Simulation summary

DFT (r2SCAN) predicts that ReMnF₆ (C2/m) has a r2SCAN saturation magnetization μ_0M_s of 0.19 T.
PBE linear response, mean field predicts that Co₅Th (P6/mmm) (transition: Curie) has a T_C^MFA (linear response) of 1197 K.
r2SCAN+rVV10 predicts that BiSrNa (Pnma) has a net magnetization of 0.00 μB/atom.
r2SCAN+rVV10 gives orthorhombic CsCaI3 (Pnma) an average volume per atom of 44.6 Å³ per atom.
DFT (r2SCAN) gives Ba₂FeMoO₆ (barium iron molybdate) (Cmcm) a maximum on-site magnetic moment of 3.68 μ_B, a saturation magnetic polarisation J_s of 0.00 T, an abs((N_↑ − N_↓)/(N_↑ + N_↓)) at E_F of 0.0 % and an E(lowest non-FM order) − E(FM) of -47 meV per magnetic atom. Measurements on Ba2FeMoO6 (Fm-3m) find an ordered moment of 4.1 μB (for Fe, 10 K, neutron powder diffraction). Measurements on Ba2FeMoO6 (cubic double perovskite) find a saturation moment per atom of 0.36 μB (polycrystal, slight Fe/Mo disorder, annealed 1300 C, magnetization).
DFT (PBE) gives InLi₃Rb₂Te₄ (C222) an average volume per atom of 33.0 Å³ per atom.
DFT (r2SCAN) gives CrMgN₂ (P6₃/mmc) a net magnetization of 0.00 μB/atom.
r2SCANh predicts that MgLiNaS₂ (P3m1) has a net magnetization of 0.00 μB/atom.
DFT (PBE) predicts that orthorhombic iron tetraboride has an E_form of -0.17 eV/atom.
DFT (PBE) gives Sn₂Pt₁₁Co₅ (Cmmm) a theoretical density of 16.48 g/cm³, a signed distance to the hull of all other phases (positive above) of 61 meV/atom, a cohesive energy E_c of 5.28 eV/atom and a DOS(E_F) of 0.95 per eV per atom.
r2SCAN+rVV10 predicts that V₂CdO₅Cl₂ (P2₁/m) has a net magnetization of 0.00 μB/atom.
r2SCAN+rVV10 predicts that SnBr₂ (tin(II) bromide) (Pnma) has a theoretical density of 4.95 g/cm³, a signed distance to the hull of all other phases (positive above) of -212 meV/atom and a cohesive energy E_c of 2.98 eV/atom. In experiments on it, the density is 4.92 g/cm³ and the cohesive energy is 2.71 eV per atom (heats of formation).
DFT (r2SCAN) predicts that EuB₂O₃F₂ (Pmn2₁) (remark: the magnetic order is undecided) has a net magnetization of 0.88 μB/atom.
r2SCAN+rVV10 gives FeNa₂Cl₄ (Cmmm) an average volume per atom of 23.2 Å³ per atom.
DFT (r2SCAN) predicts that Ga₅Co₂Mn (P4₂/mmc) has a transport spin polarization for the optimal current direction of 0.0 %, a largest altermagnetic splitting between spin-up and spin-down bands of 0.00 eV, a mean altermagnetic spin-splitting energy ⟨ΔE⟩ of 0.000 eV and an E(lowest non-altermagnetic order) − E(lowest altermagnetic order) of -50.0 meV per magnetic atom.
DFT (r2SCAN) gives Sn₂Pd₃Th₃Ge (P6₃mc) a theoretical density of 10.38 g/cm³, a signed distance to the hull of all other phases (positive above) of 57 meV/atom, a cohesive energy E_c of 5.41 eV/atom and a DOS(E_F) of 0.14 per eV per atom.